Simulation summary

Crystal & Space group & System & Method & Remark & Result & measured \\
\hline
Y3ScCu4 & Im-3m & Ca substituting for Sc, 1 in 4 & r2SCAN+D3(BJ) & - & density of states within about 0.4 eV of the Fermi level 0.637 states/eV per atom & - \\
SnMoS4 & P-6m2 & neutral Mo vacancy, 24-atom cell, from the pure elements & MACE-MPA-0 (machine-learned potential) & doubtful: it includes the strain energy of another functional's geometry & formation energy 4.89 eV & - \\
Ta₅As₄ (110) & I4/m, no. 87 & 13.8 Å slab & r²SCAN & - & work function 4.00 eV & - \\
2H-GaAs (11-20) & - & 8.1 Å slab & PBE & - & ionization energy 5.20 eV & GaAs (F-43m): ionisation energy 5.56 eV \\
Li3BN2 & P42/mnm & Si substituting for B, 1 in 4 & HSEsol & - & calculated widest gap near the Fermi level 1.208 eV; calculated gap between filled and empty levels 1.208 eV; net spin moment of the cell 1 μB; largest spin moment on one atom 0.148 μB & - \\
Sc₃Al₂N₅ (100) & C2/m, no. 12 & 17.6 Å slab & PET-OMAD-S (machine-learned potential) & - & surface energy 2.98 J/m² & - \\
GaSe & P-6m2, no. 187 & - & PBE+D3(BJ) & - & formation energy -0.57 eV per atom & formation enthalpy -159 kJ/mol (298 K) \\
tetragonal BaO₂ (001) & I4/mmm, no. 139 & 10.4 Å slab & HSE06@PBE & - & ionization energy 5.72 eV & - \\
SnGe₅ (010) & Imm2, no. 44 & slab thickness 6.2 Å, H-passivated & PBEsol & - & calculated band gap 0.57 eV & - \\
AlGa5As6 & Cm & (010) surface, 18.3 Å film & LDA & - & ionization energy 5.03 eV & - \\
BaTa₂O₆ (100) & Pbam, no. 55 & 12.2 Å slab & SevenNet-l3i5 (machine-learned potential) & - & surface energy 0.73 J/m² & - \\
w-BN (10-10) & P6₃mc, no. 186 & 4.4 Å slab & PBE & - & surface energy -0.41 J/m² & - \\
NbSeBr (001) & F-43m, no. 216 & 10.3 Å slab & LAK & doubtful: it includes the strain energy of another functional's geometry & surface energy 0.04 J/m² & - \\
FeSe & P4/nmm, no. 129 & free-standing 2D crystal, 1L & r²SCAN & doubtful & work function 4.49 eV & FeSe (P4/nmm): work function 5.05 eV (on the (001) face, by laser photoemission, on a cleaved crystal) \\
HfZrC2 & R-3m & neutral Zr vacancy, 28-atom cell, from the pure elements & PBEsol & - & formation energy 9.53 eV & - \\
In₃Ga₂P₃As₂ & Cm, no. 8 & V_Ga× (next to 3 As and 1 P), supercell of 30 atoms & r²SCAN & - & net spin moment of the cell 1.002 μB; largest spin moment on one atom 0.279 μB & - \\